Calculated properties

At the DFT (LDA) level, tetragonal Co2Ni2GeSi (No. 99) (remark: doubtful) shows a mean atomic volume of 11.1 A^3/atom. At the r2SCAN+D3(BJ)-ATM level, orthorhombic Ge2H6O2Te (No. 63) shows a mean atomic volume of 14.2 A^3/atom. At the PET-OMat-S (machine-learned potential) level, Hf4TlGaN2 (P-6m2) shows a mean atomic volume of 16.4 A^3/atom. According to DFT-PBEsol, tetragonal CdCoO2 (No. 129) (remark: not the ground state) has a mean atomic volume of 11.2 A^3/atom. At the PET-OMat-S+D3(BJ) (machine-learned potential) level, Mg2Ga2S5 (P-3m1) (+2% biaxial strain in the (0001) plane) shows a mean atomic volume of 20.5 A^3/atom. At the PET-MAD-S 1.6 (machine-learned potential) level, monoclinic Hg3SnPb2As3Sb3 (No. 8) shows a mean atomic volume of 32.5 A^3/atom. Experimentally, ScPd2Ga (Fm-3m) has a volume of 15.97 Å³/atom (diffraction). According to MACE-MPA-0 (machine-learned potential), orthorhombic ScPd2Ga (No. 63) has a mean atomic volume of 16.9 A^3/atom. At the DFT-r2SCAN level, monoclinic Hf2CrSi2 (No. 12) (magnetic ordering: ferromagnetic) shows a mean atomic volume of 16.2 A^3/atom. According to DFT-r2SCAN, rhombohedral Pb3Hg4STe6 (No. 160) has a mean atomic volume of 38.9 A^3/atom. At the DFT-HSE06 level, cubic CsMgF3 (No. 221) (initial symmetry I4/mcm) shows a mean atomic volume of 14.9 A^3/atom. According to PET-OMat-S (machine-learned potential), hexagonal Sc6ZnTe2 (No. 189) has a mean atomic volume of 22.6 A^3/atom. At the r2SCAN+rVV10 level, hexagonal Pt2PbGa2 (No. 194) shows a mean atomic volume of 19.1 A^3/atom.